Simulation summary

PBEsol gives Pt2Ni3TiAl6 (space group Amm2) a density of states within about 0.4 eV of the Fermi level of 0.473 states/eV per atom.

LAK gives SnO2 (space group Fd-3m) an energy of formation of -1.74 eV/atom. Experiment gives SnO2 (rutile, P42/mnm) a formation enthalpy of -138.8 kcal/mol.

PBEsol gives Si (space group P4_2/mnm) a volume of 23.0 Å³/atom. Measurements on Si (Fd-3m) find a volume of 20.02 Å³/atom (300 K, diffraction).

EAM (force field) predicts that TaAg5 (space group C2/m) has a volume of 17.3 Å³/atom.

BLYP predicts that NbCo (space group P2/m) has a density of states within about 0.2 eV of the Fermi level of 1.188 states/eV per atom.

PBEsol predicts that A15 V3Si (space group Pm-3n) has a density of states within about 0.2 eV of the Fermi level of 1.526 states/eV per atom.

r2SCAN gives Sc2NiInO6 (space group R3) a volume of 11.4 Å³/atom.

PET-OMat-S (machine-learned potential) predicts that U2Rh2Ga (space group P4/mbm) has a shear modulus (Hill average) of 27.89 GPa, a Young's modulus (Hill average) of 77.99 GPa, an elastic constant C11 of 156.4 GPa, an elastic constant C12 of 95.53 GPa, an elastic constant C13 of 125.3 GPa and an elastic constant C33 of 158.0 GPa.

HSE06 predicts that SnY4S7 (space group P-3m1) has a calculated smallest direct gap of 2.113 eV.

EAM (force field) gives Ta8Co (space group I4/mmm) (-1% (001) biaxial strain) an energy relative to the unstrained cell of 1.789 meV/atom and a mean in-plane stress, positive in tension of -1.649 GPa.

EV93 gives InSbSe4 (space group P-1) a density of states within about 0.4 eV of the Fermi level of 0.379 states/eV per atom.

r2SCAN gives calcium titanate-type MgAl2O4 (+1.2% (001) biaxial strain) a lattice constant a of 2.804 Å, a lattice constant b of 9.268 Å, a lattice constant c of 9.308 Å, a density of 3.906 g/cm³, a mean distance to the nearest neighbour of 1.907 Å and a shortest distance from Al to its first shell of neighbours of 1.835 Å. Experimentally, MgAl2O4 (Cmcm) has a = 2.79, b = 9.213, c = 9.397 Å (single crystal, single-crystal X-ray diffraction, on the paper's own axes). Experimentally, unstrained MgAl2O4 (spinel, Fd-3m) has a density of 3.6 g/cm³ (296 K).

PBEsol gives ReNi5Al (space group P4/mmm) an elastic constant C33 of 202.8 GPa, an elastic constant C44 of 73.43 GPa, a highest zone-centre vibration of the computed cell of 381.0 cm⁻¹, a Poisson's ratio (Hill average) of 0.341, a longitudinal speed of sound in a polycrystal of 5.209 km/s and a transverse speed of sound in a polycrystal of 2.559 km/s.

r2SCAN gives Sr2Ta2O7 (space group Cmc21) (-0.75% uniaxial strain along [010]) a longest distance from O to its first shell of neighbours of 2.175 Å and a mean transverse strain of 0.113 %.

PBEsol predicts that a free-standing 2D crystal of SnMgSSe (isotropic in-plane strain of +0.75%) has a lowest optical phonon at the zone centre (negative if imaginary) of 31.40 cm⁻¹.

N12 gives SiSe2 (space group P-3m1) (lattice fixed to that of SiS2) (remark: doubtful: the gap is so narrow that the bands may be crossed or inverted) a calculated band gap of 0.11 eV. Measurements on unstrained SiSe2 (phase not stated) find a band gap of 2.4 eV.

rVV10 gives C5H8Te3 (space group C2/c) a calculated smallest direct gap of 0.820 eV.

LDA predicts that Sr3Ti2O7 (space group Imm2) (on the lattice of Ca3Ti2O7) has a calculated band gap of 1.80 eV. Experiment gives unstrained Sr3Ti2O7 (I4/mmm) a band gap of 3.44 eV (powder, 295 K, diffuse reflectance).

HSE06 gives Ti2Nb2MoNi (space group P4mm) (ε_biax = +3% in the (110) plane, all other strains zero) a density of states within about 0.2 eV of the Fermi level of 0.784 states/eV per atom.

rMS-RPBEl predicts that TiWN (space group P4/nmm) has a density of states within about 0.2 eV of the Fermi level of 0.628 states/eV per atom.

SevenNet-l3i5 (machine-learned potential) gives MnCo7 (space group Fm-3m) (+1% (110) biaxial strain) an energy relative to the unstrained cell of 2.148 meV/atom and a mean in-plane stress, positive in tension of 3.191 GPa.

r2SCAN gives Hf3Cr2C2N3 (space group R3m) (lattice fixed to that of Ti3Cr2C2N3) a net moment of 0.41 μB/atom.

rSCAN gives TlInAl2Po4 (space group P4/mcc) (remark: doubtful: it includes the strain energy of another functional's geometry) an energy of formation of -0.31 eV/atom.

HISS gives C12H9NOS2 (space group P2_1/c) (under 2 GPa) a calculated band gap of 3.65 eV.